Simulation summary

HfCuRhIn intermetallic (F-43m) by HISS → average volume per atom 16.5 A^3/atom
MnRu2Sn intermetallic (P4/mmm) by DFT-LDA → electronic DOS in a window of about ±0.4 eV centered on the Fermi energy 0.533 states/eV per atom, spin polarization near EF 50.71 %, maximum local spin moment 3.096 μ_B [observed: MnRu2Sn (Fm-3m): ordered moment 3.4 μB (for Mn, 15 K, neutron powder diffraction)]
PdPtNi2GeSi (P4mm), -0.8% uniaxial strain along [110] by GGA-PBEsol → electronic DOS in a window of about ±0.2 eV centered on the Fermi energy 0.177 states/eV per atom, E_strain 0.651 meV/atom, tension-positive uniaxial stress -2.012 GPa
ordered Mg0.75Cd0.125Zn0.125 (I4/mmm) by mBEEF → electronic DOS in a window of about ±0.2 eV centered on the Fermi energy 0.364 states/eV per atom
ordered Ga0.2Al0.8P (Imm2) by N12 → ΔHf -0.49 eV/atom
iron gold antimonide FeAu2Sb (I4/mmm) by SevenNet-l3i5 (machine-learned potential) (remark: not the ground state; doubtful: it relaxed to a cell whose proportions differ from the given one's by over 8%) → ΔHf 0.25 eV/atom
sodium magnesium rhodium hydride NaMgRhH6 (F-43m) by GGA-PBEsol → conduction-band effective mass 0.48 m₀
MgHgTe2 (P-4m2), -1% biaxial strain in the (001) plane by HSE (remark: without LO-TO splitting) → highest-frequency Γ mode without LO–TO splitting 256 cm⁻¹
In4NP3 (R3m), +3% biaxial strain parallel to (0001), zero out-of-plane strain by HSEsol → E_strain 22.49 meV/atom, average of the two in-plane principal stresses (tension taken as positive) 5.016 GPa
Rh2PtAl3 intermetallic (P4/mmm) by optB88-vdW → ΔHf -1.01 eV/atom
Bi2S2Se (R-3m), uniaxial [1-100] strain of +1.6% by r²SCAN+D3(BJ) (remark: without LO-TO splitting) → highest-frequency Γ mode without LO–TO splitting 257 cm⁻¹
ordered In0.75Al0.25P (I-42m) by GGA-PBEsol (remark: doubtful) → ε(0) 13.0
Pb3Sc4O9 (R-3) by GGA-PBEsol → frequency of the lowest Γ-point optical mode (negative values denote imaginary frequencies) -132.0 cm⁻¹, average high-frequency dielectric constant 6.625, static refractive index n(0) averaged over directions 2.574, birefringence (ne − no) 0.007
ordered In0.5Al0.5P0.25As0.75 (P-4m2) by PET-MAD-S 1.6+D3(BJ) (machine-learned potential) → frequency of the lowest Γ-point optical mode (negative values denote imaginary frequencies) 59.98 cm⁻¹
InGaAlAs3 (Cc), on the lattice of InGaAlP3 by r²SCAN (remark: without LO-TO splitting) → highest-frequency Γ mode without LO–TO splitting 414 cm⁻¹
Li3PTeSe3 (Cm) by DFT-LDA → conduction-band effective mass 0.80 m₀
tantalum vanadium tungsten carbide TaV2W3C3 (P3m1), in the TaNb2W3C3 lattice by r²SCAN → electron-phonon resistivity at 300 K 21.9 μΩ cm
LiAgCdSiSe3Te (P1) by optB88-vdW → average volume per atom 26.9 A^3/atom
WMo2Ru2 intermetallic (Fmm2) by GGA-PBEsol → calculated band-gap energy 0.00 eV
Sc3Ag2Zn intermetallic (P4/mmm), in the Sc3Cu2Zn lattice by HSE → electronic DOS in a window of about ±0.2 eV centered on the Fermi energy 0.508 states/eV per atom
ordered Ba2GeSe0.5S3.5 (P1) by r²SCAN+D3(BJ)-ATM → average high-frequency dielectric constant 4.685, static refractive index n(0) averaged over directions 2.165
antifluorite Li2O by PBEsol0 → average volume per atom 7.8 A^3/atom [observed: volume 8.19 Å³/atom (diffraction)]
TaNi2In intermetallic (Fm-3m) by r²SCAN+rVV10 → electronic DOS in a window of about ±0.2 eV centered on the Fermi energy 0.541 states/eV per atom, ⟨vF⟩ 4.000 10⁵ m/s
magnesium nickel oxide Mg2NiO3 (Immm) by OFR2 → maximum local spin moment 1.510 μ_B
cadmium iron silicide Cd2Fe3Si (R-3m) by HSE → frequency of the lowest Γ-point optical mode (negative values denote imaginary frequencies) 108.2 cm⁻¹
ordered Cs0.5Rb0.5LiZnO2 (C222), uniaxial [001] strain of +2% by r²SCAN → E_strain 2.094 meV/atom, tension-positive uniaxial stress 2.292 GPa
tantalum titanium germanide Ta2Ti3Ge (R-3m) by MACE-MPA-0 (machine-learned potential) → average volume per atom 16.5 A^3/atom
AlB3N2As2 (Cmm2) by r²SCAN+SOC → electronic DOS in a window of about ±0.4 eV centered on the Fermi energy 0.207 states/eV per atom
La2Ag4ZnIn3 (Amm2) by HSE (remark: doubtful: this method may have relaxed the cell to another structure than the given one) → electronic DOS in a window of about ±0.4 eV centered on the Fermi energy 0.486 states/eV per atom
potassium yttrium selenide KYSe2 (R3m) by GGA-PBEsol → frequency of the lowest Γ-point optical mode (negative values denote imaginary frequencies) 91.48 cm⁻¹, average high-frequency dielectric constant 5.645, average lattice thermal conductivity at 300 K 3.868 W/m·K, κL (⊥ c, 300 K) 5.002 W/m·K, phonon thermal conductivity along the c-axis at 300 K 1.599 W/m·K, isotopically pure lattice thermal conductivity κ_pure at 300 K, averaged over x, y and z 3.940 W/m·K
yttrium scandium gold germanide YScAu2Ge2 (P3m1), under biaxial strain of +1.6% in the (0001) plane by r²SCAN (remark: doubtful: the average over energy may be far from the value at the Fermi level itself, and can even change the other way) → electronic DOS in a window of about ±0.2 eV centered on the Fermi energy 0.253 states/eV per atom
aluminum lead phosphide AlPbP (P3m1) by r²SCAN → average volume per atom 25.8 A^3/atom